DFT results

- GaCuSSe in Pmm2, no. 25: r2SCAN meta-GGA V/N 20.1 Å³/atom
- Ga2PSb in P-4m2, no. 115, with the lattice vectors of In2PSb: HSE06 hybrid DFT calculated band gap 0.00 eV
- SnGe in R-3m, no. 166, biaxially strained by +3% in the (0001) plane: revTPSS DOS near EF (about ±0.2 eV) 0.191 states/eV per atom, mean Fermi speed 4.843 10⁵ m/s, elastic strain energy 13.84 meV atom⁻¹, mean in-plane stress σ∥ (positive = tensile) 2.379 GPa
- NbTa2Si6 in C222, no. 21: DFT (PBEsol) V/N 14.3 Å³/atom
- SnW4V4Si3 in P-43m, no. 215: PET-OMat-S (machine-learned potential) (remark: without LO-TO splitting) maximum zone-center phonon frequency (no LO-TO splitting) 263 cm^-1
- AgMgP in Pnma, no. 62, biaxially strained by -1.5% in the (001) plane: CHGNet 0.3.0+D3(BJ) (machine-learned potential) elastic strain energy 2.278 meV atom⁻¹, mean in-plane stress σ∥ (positive = tensile) -1.503 GPa
- Al4NiCo3 in R3, no. 146: DFT (PBEsol) V/N 11.9 Å³/atom
- BST 50/50 in Amm2, no. 38, biaxially strained by +3% in the (001) plane: rigid-ion Morse (force field) (remark: doubtful) V/N 13.0 Å³/atom
- L10 PtZn in P4/mmm, +1% biaxial strain in the (001) plane: DFT (PBE) minimum optical phonon frequency ω_min at the Γ point (imaginary modes negative) 151.1 cm^-1
- MoSeTe in P-6m2, no. 187, biaxially strained by -1% in the (0001) plane: rev-vdW-DF2 V/N 22.5 Å³/atom
- B20 MnSi in P213: MACE-MPA-0 (machine-learned potential) minimum optical phonon frequency ω_min at the Γ point (imaginary modes negative) 172.9 cm^-1
- Ga8Co4Ca in I4/mmm, no. 139: DFT (PBE) enthalpy of formation -0.29 eV per atom
- Li3NaH4 in Pmmm, no. 47, biaxially strained by -0.75% in the (100) plane: DFT (PBEsol) average electron effective mass 0.35 m_0
- high-temperature cubic SnNi3: PET-OMat-S (machine-learned potential) V/N 13.0 Å³/atom; vs experimental value: volume 13.37 Å³/atom (diffraction)
- Zn3S2Se in I-4m2, -1.5% biaxial strain in the (001) plane: r2SCAN meta-GGA directionally averaged hole effective mass (harmonic mean) 0.366 m_0, elastic strain energy 2.896 meV atom⁻¹, mean in-plane stress σ∥ (positive = tensile) -1.467 GPa
- MoTaSnSe6 in P3m1, no. 156: rev-vdW-DF2 V/N 22.7 Å³/atom
- Li2MgMnPd4 in R-3m: SCAN total magnetic moment per atom 0.57 μ_B/atom
- In2SbAs in P-4m2, no. 115, uniaxial strain ∥ [001]: +3%, transverse dimensions constant: DFT (PBE) minimum optical phonon frequency ω_min at the Γ point (imaginary modes negative) 36.85 cm^-1
- gallium(II) selenide, freestanding sheet: HSE06@PBE conduction band minimum below the vacuum level 3.68 eV
- AuMn in Pm-3m, no. 221, with the lattice vectors of MnHg: r2SCAN meta-GGA total magnetic moment per atom 0.00 μ_B/atom
- Ir2Pd in I4/mmm: DFT-LDA DOS near EF (about ±0.2 eV) 1.215 states/eV per atom
- InSc2YN4 in I4/mmm, no. 139: DFT (PBEsol) polycrystalline shear modulus in the Voigt-Reuss-Hill approximation 122.2 GPa, polycrystalline Young's modulus (Hill) 301.8 GPa, second-order elastic constant C11 342.1 GPa, second-order elastic constant C12 100.2 GPa, second-order elastic constant C13 120.2 GPa
- GaTlNP in R3m, no. 160, at a pressure of 3 GPa: DFT (PBEsol) DOS at the Fermi level 0.381 states/eV per atom
- NbTaY6O14 in C2/m, no. 12: SevenNet-l3i5+D3(BJ) (machine-learned potential) bulk modulus B 166 GPa
- ZrSi7C8 in P3m1: DFT (PBE) (remark: doubtful) direction-averaged optical dielectric constant 9.908, direction-averaged n(0) 3.148
- NiCo2As2Cl2 in Cm: DFT (PBEsol) minimum first-shell coordination distance d_min of As 2.166 angstrom, maximum distance from As to its first-shell neighbors 2.455 angstrom
- Pb2Sr2O3S in Fmm2, no. 42: HSE06@PBE calculated minimum direct band gap 1.278 eV
- Si5C3Ge2 in P3m1, no. 156: PET-MAD-S 1.6 (machine-learned potential) enthalpy of formation 0.17 eV per atom
- iron palladium in Pm-3m, no. 221: DFT (PBEsol) (remark: not the ground state) total magnetic moment per atom 1.70 μ_B/atom; vs experimental value: FePd (disordered fcc, Fm-3m): saturation moment per atom 1.5 μB (298 K, atomically disordered)
- NbBiK2O6 in Pmm2, no. 25: rev-vdW-DF2 DOS near EF (about ±0.2 eV) 0.255 states/eV per atom
- barium indium niobate in P4/mmm, no. 123, +3% biaxial strain in (001), no Poisson relaxation: DFT (PBEsol) minimum optical phonon frequency ω_min at the Γ point (imaginary modes negative) -305.2 cm^-1
- CsSnI2Br in P4/mmm: DFT-LDA minimum optical phonon frequency ω_min at the Γ point (imaginary modes negative) -35.01 cm^-1